Computed values

Task: estimate the DFT (r2SCAN) result for Sc2InYN4 [No. 12].
Answer: mass density 5.771 g/cm³, mean distance to the closest neighbouring atom 2.285 angstrom, cell length a 10.92 angstrom, lattice parameter b 3.297 angstrom, lattice parameter c 5.667 angstrom and angle β between the conventional lattice vectors a and c 99.59 °

Q: What does hybrid DFT (HSE06) give for InGa3AlSb5 [No. 44]?
A: The calculated E_g (direct) is 0.795 eV.

Q: What does DFT (LDA) give for RbK2InCl4 [No. 10] (-0.75% biaxial strain in the (001) plane)?
A: The E_strain is 0.250 meV atom⁻¹ and the mean in-plane stress σ_∥ (positive = tensile) is -0.181 GPa.

Task: estimate the DFT (r2SCAN) result for K2BeGeTe4 [No. 82] (+2% biaxial strain in the (001) plane).
Answer: wavenumber of the lowest-lying optical phonon at the Brillouin zone centre (negative if imaginary) 37.71 1/cm, direction-averaged optical dielectric constant 6.870 and orientationally averaged refractive index in the long-wavelength limit 2.621

Task: estimate the PET-OMat-S (machine-learned potential) result for Ca4AgZn [No. 123].
Answer: bulk modulus B 24 GPa

Task: estimate the HSE06+BSE result for MgSiO3 [No. 12] (+2.4% biaxial strain in the (001) plane).
Answer: E_b (lowest direct exciton) 0.808 eV, lowest dipole-allowed exciton energy 5.644 eV and index of refraction at 589 nm (excitons included) 1.750
In experiments on unstrained MgSiO3 (clinoenstatite), the refractive index is 1.66 (at 589 nm, single listed index).

Q: What does DFT (r2SCAN) give for Ir6Zn3Al2Ga [Immm] (+2.4% shear strain between [001] and [010])?
A: The D(E) averaged from about 0.4 eV below to about 0.4 eV above E_F is 0.265 states/eV per atom, the E_strain is 3.251 meV atom⁻¹ and the shearing stress is 3.196 GPa.

Task: estimate the hybrid DFT (HSE06) result for TiW3CN3 [No. 38].
Answer: D(E) averaged from about 0.2 eV below to about 0.2 eV above E_F 0.227 states/eV per atom

Q: What does hybrid DFT (HSE06) give for Sc2AlN3 [No. 71] (-1.5% uniaxial strain along [001], other dimensions held)?
A: The calculated electronic band gap is 1.57 eV.

Q: What does DFT (LDA) give for NiAs-type AlP (at 2 GPa) (remark: without LO-TO splitting)?
A: The highest Γ-point phonon frequency is 452 1/cm.

Task: estimate the DFT (r2SCAN) result for Mg3BN3 [No. 176] (at 9 GPa).
Answer: average volume per atom 9.5 Å³ per atom
Measurements on Mg3BN3 (P63/mmc) at ambient pressure find a volume of 12.46 Å³/atom (diffraction).

Task: estimate the hybrid DFT (HSE06) result for Al2In2N2PAs [No. 25] (-1% biaxial strain in the (100) plane).
Answer: calculated electronic band gap 0.00 eV

Task: estimate the DFT-PBEsol result for CuAu-ordered GaAlN2 [P-4m2] (+1.12% shear strain between [100] and [001]) (remark: without LO-TO splitting).
Answer: highest Γ-point phonon frequency 688 1/cm

Q: What does hybrid DFT (HSE06) give for TiSi [No. 123]?
A: The average v_F is 6.649 10⁵ m/s.

Task: estimate the hybrid DFT (HSE06) result for rhombohedral Al4C3 [No. 166] (+2% uniaxial strain along [11-20]).
Answer: calculated E_g (direct) 2.873 eV

Q: What does PET-OMat-S (machine-learned potential) give for NiCo2Si2 [No. 156]?
A: The bulk modulus B is 194 GPa.